First-principles data

Experiment gives Al2O3 (phase not stated) a band gap of 8.8 eV (direct). Within DFT (r2SCAN), Rh2O3(II)-type alumina is found to have a calculated band gap E<sub>g</sub> of 6.60 eV.
Within DFT (r2SCAN), CuBaAs (I4<sub>1</sub>md, tetragonal) is found to have a ΔH<sub>f</sub> of -0.87 eV per atom.
Within DFT (r2SCAN), Pd4NiAuSn2 (Pmmm) (on the lattice of Pd4NiCuSn2) is found to have a mean density of states in a window of roughly ±0.2 eV centred on E<sub>F</sub> of 0.380 states/eV per atom.
CuPtBa<sub>2</sub>Sb<sub>2</sub> (P-6m2, hexagonal) was studied in optB86b-vdW+SOC, where its mean density of states in a window of roughly ±0.2 eV centred on E<sub>F</sub> equals 0.457 states/eV per atom.
In the lab, Mn2N (orthorhombic, Pbcn) shows an ordered moment of 1.6 μB (for Mn, 120 K). Mn<sub>2</sub>N (dimanganese nitride) (P4<sub>2</sub>/mnm, tetragonal) was studied in hybrid DFT (HSE06), where its maximum site-projected spin moment equals 3.532 μ_B.
BiRuCeO (P4/nmm, tetragonal) was studied in DFT-PBEsol (remark: without LO-TO splitting), where its highest Γ-point phonon frequency equals 333 cm⁻¹.
Within DFT (r2SCAN), Cs<sub>2</sub>IrF<sub>6</sub> (cesium hexafluoroiridate(IV)) (Fm-3m, cubic) is found to have a net magnetic moment μ of 0.11 Bohr magnetons per atom.
Within optPBE-vdW, AlCd<sub>3</sub>Pd<sub>4</sub> (I4/mmm, tetragonal) is found to have a mean density of states in a window of roughly ±0.2 eV centred on E<sub>F</sub> of 0.391 states/eV per atom.
Nb2SSeTe2 (P3m1) was studied in PBEsol+DMFT, where its maximum dynamically screened moment of a d shell in the paramagnetic state equals 0.304 μ_B, its highest instantaneous on-site magnetic moment of the d electrons equals 1.754 μ_B and its ratio of the quasiparticle effective mass to the band mass equals 1.162.
Within DFT-PBEsol, NbHf<sub>2</sub>VO<sub>8</sub> (Cmm2, orthorhombic) is found to have a ΔH<sub>f</sub> of -3.08 eV per atom.
Measurements on Cs2UO2Br4 (P21/c) find a volume of 33.03 Å³/atom (100 K, diffraction). Cs<sub>2</sub>UO<sub>2</sub>Br<sub>4</sub> (cesium uranyl bromide) (C2/m, monoclinic) was studied in BEEF-vdW, where its V/N equals 36.3 Å3/atom.
Within DFT-PBEsol, Li2ThBi2 (P-3m1) (remark: without LO-TO splitting) is found to have a highest Γ-point phonon frequency of 294 cm⁻¹.
Cu<sub>3</sub>Hf<sub>4</sub> (I4/mmm, tetragonal) was studied in DFT (r2SCAN), where its ΔH<sub>f</sub> equals -0.15 eV per atom.
Measurements on MgB4 (Pnma) find a = 5.464, b = 4.428, c = 7.472 Å (diffraction, on the paper's own axes). Measurements on unstrained MgB4 (Pnma) find a density of 2.495 g/cm³ (pycnometry). Within hybrid DFT (HSE06), MgB4 (Pnma) (+1.2% biaxial strain in the (100) plane) is found to have a cell length a of 5.398 angstrom, a b of 4.425 angstrom, a cell parameter along the c axis of 7.494 angstrom, a D<sub>calc</sub> of 2.506 g/cm^3, an average nearest-neighbor distance ⟨d<sub>NN</sub>⟩ of 1.846 angstrom and a shortest bond length from B to its first coordination sphere of 1.700 angstrom.
Within DFT (r2SCAN), Cu<sub>2</sub>PdSi (I-4m2, tetragonal) is found to have a D<sub>calc</sub> of 8.669 g/cm^3, an average nearest-neighbor distance ⟨d<sub>NN</sub>⟩ of 2.600 angstrom, a cell length a of 3.708 angstrom, a cell parameter along the c axis of 7.290 angstrom and a shortest Pd nearest-neighbor distance of 2.600 angstrom.
infinite-layer NiPrO<sub>2</sub> was studied in DFT-PBEsol, where its V/N equals 11.8 Å3/atom.
CrBi4Te7 (C2/m) (-1.6% biaxial strain in the (010) plane) was studied in DFT-PBEsol, where its mean density of states in a window of roughly ±0.4 eV centred on E<sub>F</sub> equals 0.279 states/eV per atom, its spin polarization near the Fermi level equals 47.19 %, its maximum site-projected spin moment equals 3.481 μ_B, its strain energy per atom equals 3.120 meV/atom and its average of the two in-plane principal stresses (tension taken as positive) equals -0.976 GPa.
Al2Ga3N3As2 (C2) (+1.5% biaxial strain in the (001) plane) was studied in DFT-PBEsol, where its strain energy per atom equals 4.251 meV/atom and its average of the two in-plane principal stresses (tension taken as positive) equals 3.100 GPa.
In the lab, CuCNS (rhombohedral beta-CuCNS, R3m) shows a smallest direct gap of 3.84 eV (film, UV-vis absorption). Within HLE17, rhombohedral beta-CuCNS is found to have a calculated E<sub>g</sub> (direct) of 3.970 eV.
SnSi<sub>5</sub> (P3m1, trigonal) was studied in LAK (remark: doubtful: the gap is so narrow that the bands may be crossed or inverted), where its calculated E<sub>g</sub> (direct) equals 0.302 eV.
In<sub>2</sub>Rh (Fm-3m, cubic) was studied in LDA+SOC, where its mean density of states in a window of roughly ±0.2 eV centred on E<sub>F</sub> equals 0.529 states/eV per atom.
Within DFT (r2SCAN), Ni<sub>8</sub>B<sub>3</sub>C (P422, tetragonal) (+1.2% isotropic strain within the (110) plane) is found to have a cell length a of 4.894 angstrom, a cell parameter along the c axis of 4.321 angstrom, a D<sub>calc</sub> of 8.250 g/cm^3, an average nearest-neighbor distance ⟨d<sub>NN</sub>⟩ of 2.095 angstrom, a shortest bond length from B to its first coordination sphere of 2.083 angstrom and a distance from boron to the furthest atom in its first coordination sphere of 2.161 angstrom.
Within MVS, Sn<sub>3</sub>Hf<sub>2</sub>Te<sub>10</sub> (P-3m1, trigonal) (remark: doubtful: the gap is so narrow that the bands may be crossed or inverted) is found to have a calculated band gap E<sub>g</sub> of 0.10 eV.
InCoSc<sub>2</sub> (P4/mmm, tetragonal) was studied in DFT-PBEsol, where its orbital magnetic moment of the most magnetic element equals 0.037 μ_B.
Within DFT-PBEsol, Ga<sub>3</sub>InFe<sub>2</sub>Se<sub>8</sub> (C2, monoclinic) (ferromagnetic (001) planes stacked antiferromagnetically) is found to have a net magnetic moment μ of 0.00 Bohr magnetons per atom.
Within HSE06+D3(BJ), Li<sub>4</sub>NI (P4/nmm, tetragonal) is found to have a V/N of 18.4 Å3/atom.
Within hybrid DFT (HSE06), Cu3W13 (Amm2) is found to have a mean density of states in a window of roughly ±0.4 eV centred on E<sub>F</sub> of 0.498 states/eV per atom.
VInSbF6 (P3) (spins parallel) was studied in MS1, where its net magnetic moment μ equals 0.33 Bohr magnetons per atom.
Within DFT (r2SCAN), HgZn4SeTe4 (Cm) (at 3 GPa) is found to have an electron band mass of 0.10 m_e.
Within DFT (r2SCAN), Ca2PdAu3In2 (P3m1) (+2% biaxial strain in the (0001) plane, other dimensions held) is found to have an average nearest-neighbor distance ⟨d<sub>NN</sub>⟩ of 2.907 angstrom, a shortest bond length from Pd to its first coordination sphere of 2.820 angstrom and a distance from palladium to the furthest atom in its first coordination sphere of 3.191 angstrom.
Within DFT (r2SCAN), Zn<sub>2</sub>AgNaF<sub>6</sub> (P4/mmm, tetragonal) is found to have a V/N of 12.7 Å3/atom.
Within hybrid DFT (HSE06), IrTi<sub>2</sub>Si<sub>2</sub> (P4/mbm, tetragonal) is found to have a mean density of states in a window of roughly ±0.2 eV centred on E<sub>F</sub> of 0.315 states/eV per atom, a polycrystalline shear modulus in the Voigt-Reuss-Hill approximation of 137.0 GPa, a Hill-averaged Young's modulus of 335.6 GPa, a C11 of 424.0 GPa, a C12 of 151.6 GPa and a C13 of 105.7 GPa.